Calculated properties

formula; symmetry; system; functional; remark; result; lab value
zinc-blende BeO; -; -1.6% biaxial strain parallel to (111); PBE; -; "minimum optical phonon frequency ω_min at the Γ point (imaginary modes negative) 702.5 1/cm; mean clamped-ion dielectric constant 3.100"; unstrained BeO (alpha, P63mc): electronic permittivity = 3 (300 K, approximate)
rhombohedral Nb₂Ti₃N₅; R-3m; at 12 GPa; PBE; -; DOS near EF (about ±0.2 eV) 0.411 states/eV per atom; -
SnV2S6; -; sheet; PBEsol; -; magnetic moment 0.2 μ_B/atom; -
TaNbO4; P21/c; -; SevenNet-l3i5 (machine-learned potential); -; minimum optical phonon frequency ω_min at the Γ point (imaginary modes negative) -128.4 1/cm; -
W3MoB8; P3m1; -; MACE-MPA-0 (machine-learned potential); -; K0 333 GPa; -
hexagonal Zn₅Y; P6/mmm; -; r2SCAN; -; DOS near EF (about ±0.2 eV) 0.281 states/eV per atom; -
hexagonal Zn₂Sc₂CP₂; P-6m2; -; PET-OMAD-S (machine-learned potential); -; K0 98 GPa; -
CdPSe3; -; sheet, +2% biaxial strain in its plane; HSE06@PBE; -; computed bandgap 2.1 eV; -
monoclinic ordered Na₀.₅Li₀.₅Ta₀.₅Nb₀.₅O₃; C2; -2% biaxial strain parallel to (100); SevenNet-l3i5 (machine-learned potential); -; "E_strain 4.429 meV atom⁻¹; avg. in-plane stress (+ = tension) -2.685 GPa"; -
monoclinic NbTi₂Zr₂N₅; C2/m; -2% biaxial strain parallel to (001); PBEsol; -; average volume per atom 10 A^3/atom; -
tetragonal TaRuBa₂O₆; P4/mmm; -; MACE-MPA-0 (machine-learned potential); -; K0 156 GPa; -
TiTaO4; Cmmm; -; RPBE; doubtful: it includes the strain energy of another functional's geometry; formation energy per atom -2.6 eV/atom; -
monoclinic RuHfSr₂O₆; C2/m; +4.5% biaxial strain in (001), no Poisson relaxation; MS2; -; computed bandgap 0.0 eV; -
chalcopyrite ZnSiAs₂; -; -3% biaxial strain parallel to (001); PBEsol; -; "E_strain 15.08 meV atom⁻¹; avg. in-plane stress (+ = tension) -3.859 GPa"; -
trigonal ordered InSe₀.₇₅S₀.₂₅; P3m1; -; PBE+D3(BJ); -; "C13 12.56 GPa; C33 37.09 GPa; C44 8.80 GPa"; -
orthorhombic VTaS₅; Pmm2; -; PBE; -; average volume per atom 30 A^3/atom; -
C1b MnNiSb; -; at 10 GPa; PBE; -; average volume per atom 16 A^3/atom; MnNiSb (F-43m) at ambient pressure: volume = 17.16 Å³/atom (diffraction)
cubic Ti₂LaNaO₆; Fm-3m; -; SevenNet-0 (machine-learned potential); -; K0 176 GPa; -
trigonal ordered W₀.₅Mo₀.₅Se₁.₅Te₀.₅; P3m1; -; r²SCAN+rVV10; -; average volume per atom 22 A^3/atom; -
AgBS2; I-42d; -; PBE+D3(BJ); doubtful: it includes the strain energy of another functional's geometry; formation energy per atom -0.3 eV/atom; -
rhombohedral ordered Sc₀.₅Al₀.₅N; R-3m; -; PBE; -; static k value 34; -
monoclinic PdPt₃GeSi₃; Pm; -1.5% biaxial strain parallel to (100); PBE; -; "DOS near EF (about ±0.2 eV) 0.247 states/eV per atom; E_strain 5.400 meV atom⁻¹; avg. in-plane stress (+ = tension) -3.672 GPa"; -
TaWTiN3; Cm; -0.5% uniaxial strain along [010]; PBE; -; "a 7.570 Å; b-axis length 2.886 Å; c lattice constant 5.763 Å; density 12.27 g/cm³; average nearest-neighbor distance 2.166 Å; shortest Ta–neighbor distance in the first coordination shell 2.174 Å"; -
rhombohedral MoLiSO; R3m; at 10 GPa; PBEsol; -; "a 2.910 Å; c lattice constant 17.72 Å; density 5.785 g/cm³; average nearest-neighbor distance 2.100 Å; shortest O–neighbor distance in the first coordination shell 1.931 Å; longest center-to-vertex distance in the O coordination polyhedron 2.189 Å"; -
bcc Hf; -; at 2 GPa; PET-MAD-S 1.6 (machine-learned potential); -; "C11 34.72 GPa; C12 119.5 GPa; C44 66.46 GPa"; -
rutile (TiO₂); -; shear strain of +4.5% between the [001] and [100] directions; PBEsol; -; "mean clamped-ion dielectric constant 7.984; directionally averaged long-wavelength refractive index 2.826"; unstrained TiO2 (rutile, P42/mnm): electronic permittivity = 7.37 (weighted mean over directions), refractive index = 2.584 (at 618 nm)
GeSi3O8; C2; on the lattice of SnSi3O8; PBE; -; orientationally averaged effective hole mass (harmonic average) 2.463 m_e; -
rhombohedral CrInO₃; R3c; -; r²SCAN+rVV10; doubtful: it includes the strain energy of another functional's geometry; formation energy per atom -2.2 eV/atom; -
NbSi3C2Ge2; P3m1; at 6 GPa; PBEsol; -; DOS near EF (about ±0.2 eV) 0.452 states/eV per atom; -
In2PAs; P-4m2; -; B3LYP; -; computed smallest direct gap 1.085 eV; -
trigonal ordered Cd₀.₅Zn₀.₅S; P3m1; -; PBEsol+D3; -; me* 0.14 m_e; -
trigonal AlIn₂N₃; P3m1; -; PBE; -; average volume per atom 14 A^3/atom; -